Compound; Space group; Functional; Formation energy from the elements [eV per atom]; experiment
Al2GaP3; Cmc2_1, no. 36; SevenNet-l3i5 (machine-learned potential); -0.57; -
Cu2GeSe3; Cc, no. 9; HSE06; -0.36; formation enthalpy = -173.9 kJ/mol (powder, 298 K, EMF with a solid Cu+ electrolyte)
O6SnSr2Ti; Fm-3m, no. 225; SCAN; -3.02; -
Ba2BiCa2SSb; I4mm, no. 107; r²SCAN+SOC; -1.59; -